First-principles data

With r2SCAN+rVV10, we obtain for trigonal Sr5Nb4O15 (No. 165) a static dielectric constant of 52.8. Measurements on it find a static permittivity of 45.2 (powder, microwave dielectric resonator).

Calculations on orthoferrite TmFeO3 with r2SCAN, with HSE06's ε∞ yield a static dielectric constant of 28.4.

With r2SCAN meta-GGA, we obtain for orthorhombic NbSbO4 (No. 33) (remark: with the DFT code's ε∞) a static dielectric constant of 62.6.

With DFT-LDA, we obtain for wolframite-type MnWO4 a static dielectric constant of 25.8. When it is measured, the static permittivity is 16.5 (298 K, component 33, at 5 to 500 kHz).

With DFT (PBE), we obtain for wurtzite ZnO (P63mc) a static dielectric constant of 10.8. Measurements on it find a static permittivity of 8.5 (wurtzite, averaged).

With BLYP, we obtain for orthorhombic PrScO3 a static dielectric constant of 29.2. Measurements on PrScO3 (Pnma) find a static permittivity of 29 (film, along b, microwave microscopy).

Calculations on cubic Sr(NO3)2 (No. 205) with r2SCAN meta-GGA yield a static dielectric constant of 5.7. In experiments on Sr(NO3)2 (Pa-3), the static permittivity is 5.3 (cubic, single crystal).

Calculations on tetragonal BaO2 (No. 139) with r2SCANh yield a static dielectric constant of 13.4. As measured, BaO2 (I4/mmm) has a static permittivity of 10.7 (C11, at 2 MHz).

Calculations on InN with HSEsol yield a static dielectric constant of 11.9. Experiment gives it a static permittivity of 10.5 (wurtzite).

Calculations on orthorhombic Li2GeO3 (No. 36) with r2SCAN meta-GGA yield a static dielectric constant of 6.3. Measurements on it find a static permittivity of 9.5.

Calculations on monoclinic Li2SO4·H2O (No. 4) with HSE06+D3 yield a static dielectric constant of 5.7. In the lab, Li2SO4·H2O (P21) shows a static permittivity of 5.6 (298 K, component 11).

Calculations on MgAl2O4 spinel (No. 227) with BLYP yield a static dielectric constant of 8.9. Experimentally, MgAl2O4 (Fd-3m) has a static permittivity of 8.25 (spinel, 0.03 K, coplanar waveguide resonator frequencies).

With DFT-LDA, we obtain for trirutile-type MgTa2O6 a static dielectric constant of 29.8. Experiment gives MgTa2O6 (P42/mnm) a static permittivity of 28 (powder, microwave dielectric measurement).

With BLYP, we obtain for rock-salt NaF (Fm-3m) a static dielectric constant of 5.7. Experiment gives it a static permittivity of 4.73 (4.2 K).

Calculations on trigonal Ba5Ta4O15 (No. 164) with DFT (PBEsol) yield a static dielectric constant of 40.0. In experiments on Ba5Ta4O15 (P-3m1), the static permittivity is 28 (powder, microwave resonator).

With RPBE, we obtain for ilmenite-type CoTiO3 a static dielectric constant of 31.4. In the lab, CoTiO3 (R-3) shows a static permittivity of 18.96 (powder, 0 K, capacitance at 1 kHz).

With r2SCANh, we obtain for orthorhombic BaHo2ZnO5 (No. 62) a static dielectric constant of 18.0. Experimentally, it has a static permittivity of 17.2 (ceramic, at 9.8 GHz).

Calculations on triclinic K2Mo2O7 (No. 2) with PBE0 yield a static dielectric constant of 11.2. As measured, it has a static permittivity of 7.5 (triclinic, ceramic, at microwave frequency).

Calculations on orthorhombic CaTa2O6 (No. 62) with RPBE yield a static dielectric constant of 64.0. In the lab, CaTa2O6 (phase not stated) shows a static permittivity of 21.2 (ceramic, sintered at 1600 C).

Calculations on tremolite Ca2Mg5Si8O22(OH)2 with BLYP yield a static dielectric constant of 7.2. In the lab, it shows a static permittivity of 7.6 (tremolite).

Calculations on orthorhombic BaTm2ZnO5 (No. 62) with DFT (PBEsol) yield a static dielectric constant of 19.5. In the lab, it shows a static permittivity of 16.1 (at 9.9 GHz).

With DFT-LDA, we obtain for paraelectric SbSI a static dielectric constant of 49.2. As measured, SbSI (phase not stated) has a static permittivity of 2000 (273 K, at 100 kHz).

Calculations on Li2B4O7 (I41cd) with HSEsol yield a static dielectric constant of 5.8. Measurements on it find a static permittivity of 9.5 (single crystal, (110)-cut <001>-propagation SAW substrate).

Calculations on ZnTe (F-43m) with revPBE yield a static dielectric constant of 12.3. Measurements on it find a static permittivity of 9.7.

Calculations on alpha-GeSe with revPBE+D3 (remark: D3 may have made this false) yield a static dielectric constant of 26.3.

With revPBE, we obtain for defect stannite HgIn2Te4 a static dielectric constant of 16.6. Measurements on it find a static permittivity of 9.64 (defect stannite, single crystal, along c, 300 K, infrared reflectivity).

Calculations on ceria (CeO2) with r2SCAN+D3 yield a static dielectric constant of 27.7. In experiments on it, the static permittivity is 21.2 (293 K, at 0.5 to 1.5 MHz).

Calculations on zinc-blende InP (F-43m) with revPBE yield a static dielectric constant of 15.2. Measurements on it find a static permittivity of 12.4 (300 K).

With HSE06+D3, we obtain for scheelite-type CaWO4 a static dielectric constant of 10.3. As measured, it has a static permittivity of 10 (ceramic, microwave frequency, sintered 1150 C).

Calculations on Cr2O3 (R-3c) with HSEsol yield a static dielectric constant of 10.0. Experimentally, Cr2O3 (R-3c) has a static permittivity of 11.9.

Calculations on cubic perovskite SrGeO3 with r2SCAN+rVV10 yield a static dielectric constant of 19.3. In the lab, it shows a static permittivity of 100 (perovskite, approximate, powder compact, capacitance at 100 kHz, decompressed high-pressure phase, far-IR reflectivity and capacitance).

With DFT (PBEsol), we obtain for double perovskite Ca2InNbO6 a static dielectric constant of 29.0. In experiments on Ca(In0.5Nb0.5)O3 (alloy, perovskite), the static permittivity is 30 (ceramic, microwave frequency).